DFT-PBE gives CaNi4B in P6/mmm a magnetic moment per atom of 0.00 μ_B/atom.

r²SCAN+rVV10 predicts that Rb3LuI6 in C2 has a magnetic moment per atom of 0.00 μ_B/atom.

DFT-PBE predicts that Mn5Pt4Sb4 in P-43m has a magnetic moment per atom of 1.00 μ_B/atom.

r²SCAN+rVV10 predicts that MgCr2VS6 in R-3 has a magnetic moment per atom of 0.70 μ_B/atom.

DFT-r2SCAN gives BeSiF6 in R-3 a magnetic moment per atom of 0.00 μ_B/atom.

r²SCAN+rVV10 gives CsBa2GdSe4 in Cmcm a magnetic moment per atom of 0.00 μ_B/atom.

DFT-r2SCAN gives VRe3 in Pm-3n a magnetic moment per atom of 0.00 μ_B/atom.

DFT-r2SCAN predicts that ZnMn2F6 in P4_2/mnm has a magnetic moment per atom of 0.00 μ_B/atom.

DFT-r2SCAN predicts that Ag(BF4)F in P4/n has a magnetic moment per atom of 0.00 μ_B/atom.

r²SCAN+U predicts that NiCoF6 in P2_1/c has a magnetic moment per atom of 0.00 μ_B/atom.

DFT-PBE gives CeScO3 in Pnma a magnetic moment per atom of 0.00 μ_B/atom.

DFT-r2SCAN gives Y3Co8Sn4 in P6_3mc (remark: the magnetic order is undecided) a magnetic moment per atom of 0.00 μ_B/atom. In experiments on Y3Co8Sn4 (P63mc), the saturation moment per atom is 0.1693 μB (polycrystal, 2 K, isothermal magnetisation).

r²SCAN+U predicts that NaGeVO4 in Pnma has a magnetic moment per atom of 0.00 μ_B/atom.

DFT-r2SCAN gives YHfFe4 in F-43m a magnetic moment per atom of 1.17 μ_B/atom.

r²SCANh gives CdAl2GeN4 in I-4 a magnetic moment per atom of 0.00 μ_B/atom.

DFT-r2SCAN predicts that AgF2 (argentic fluoride) in P4_12_12 has a magnetic moment per atom of 0.00 μ_B/atom.

DFT-r2SCAN predicts that LiSrVO4 (lithium strontium vanadate) in I-4 has a magnetic moment per atom of 0.00 μ_B/atom.

DFT-r2SCAN predicts that U2ReIr in Pmm2 has a magnetic moment per atom of 0.01 μ_B/atom.

DFT-r2SCAN predicts that YTl2 in I41/amd has a magnetic moment per atom of 0.00 μ_B/atom.

DFT-r2SCAN gives BeAlB2 in P3m1 a magnetic moment per atom of 0.00 μ_B/atom.

DFT-PBE gives CaMnSn in P4/nmm a magnetic moment per atom of 0.00 μ_B/atom.

r²SCAN+rVV10 predicts that AgCuV2Se4 in I-4 has a magnetic moment per atom of 0.50 μ_B/atom.

DFT (LDA) gives RuNb3S6 in P6_322 a magnetic moment per atom of 0.00 μ_B/atom.

r²SCAN+rVV10 predicts that Zr5Sb4 in P6_3/mcm has a magnetic moment per atom of 0.00 μ_B/atom.

DFT-PBE gives Sm2RhPd3In2 in Pn-3m (remark: 4f moments left out) a magnetic moment per atom of 0.00 μ_B/atom.

DFT-PBE predicts that ordered Sr0.5Ca0.5 in P-6m2 has a magnetic moment per atom of 0.00 μ_B/atom.

DFT-HSE06 gives LuGaO3 in C2/m a magnetic moment per atom of 0.00 μ_B/atom.

DFT-PBE predicts that K2Y2H7 in R-3m has a magnetic moment per atom of 0.00 μ_B/atom.

r²SCAN+rVV10 predicts that MnO(SeO3) in C2/m has a magnetic moment per atom of 0.00 μ_B/atom.

DFT-r2SCAN gives CsRbNiAs2 in Cmcm a magnetic moment per atom of 0.00 μ_B/atom.

r²SCAN+U+rVV10 predicts that CsBiMn4Cl6 in F-43m has a magnetic moment per atom of 0.00 μ_B/atom.

DFT-r2SCAN predicts that Cs2Sn5Xe3S10 in C2/m has a magnetic moment per atom of 0.00 μ_B/atom.